Task: estimate the PET-OMAD-S+D3(BJ) (machine-learned potential) result for MgCd2S3 [P6_3mc, hexagonal].
Answer: volume per atom 23 Å^3/atom

Task: estimate the PBE result for FeTeSe [Pmn21] (-1.5% uniaxial strain along [010]).
Answer: volume per atom 19 Å^3/atom

Task: estimate the PBE result for Mg2TeS [P-4m2].
Answer: volume per atom 28 Å^3/atom

Task: estimate the PBEsol result for HgIn [R-3m, rhombohedral] (-1.2% (0001) biaxial strain).
Answer: volume per atom 24 Å^3/atom
In experiments on unstrained HgIn (R-3m), the volume is 24.25 Å³/atom (diffraction).

Q: What does PBEsol give for InGa4YN6 [P3m1, trigonal]?
A: The volume per atom is 13 Å^3/atom.

Task: estimate the PBE result for MgCo7O8 [P3m1] (remark: not the ground state).
Answer: volume per atom 12 Å^3/atom

Q: What does r²SCAN+D3(BJ) give for Ga4Sb3P [P-43m, cubic]?
A: The volume per atom is 26 Å^3/atom.

Task: estimate the PBEsol result for HCoSe2 [Cmcm, orthorhombic].
Answer: volume per atom 16 Å^3/atom

Task: estimate the PBE+D3(BJ) result for tungsten ditelluride [Pmn2_1, orthorhombic] (under uniaxial strain of -2% in the [010] direction).
Answer: volume per atom 25 Å^3/atom

Q: What does PET-OMAD-S (machine-learned potential) give for BaAl2ZrO6 [R32, rhombohedral] (pressure: 2 GPa)?
A: The volume per atom is 11 Å^3/atom.

Q: What does PBEsol give for PtInSn [F-43m]?
A: The volume per atom is 22 Å^3/atom.

Q: What does SevenNet-0 (machine-learned potential) give for NbSTe [F-43m, cubic]?
A: The volume per atom is 25 Å^3/atom.

Task: estimate the PET-OMat-S (machine-learned potential) result for CsLaTi2S6 [P-6m2] (at 1.5 GPa).
Answer: volume per atom 22 Å^3/atom

Task: estimate the PBEsol result for Y3AlN4 [R-3m, rhombohedral].
Answer: volume per atom 13 Å^3/atom

Q: What does r²SCAN give for WSiC2 [P6_3mc, hexagonal] (+3% (0001) biaxial strain)?
A: The volume per atom is 12 Å^3/atom.

Q: What does MACE-MPA-0+D3(BJ) (machine-learned potential) give for Mo2S3Se [Pmn2_1, orthorhombic]?
A: The volume per atom is 18 Å^3/atom.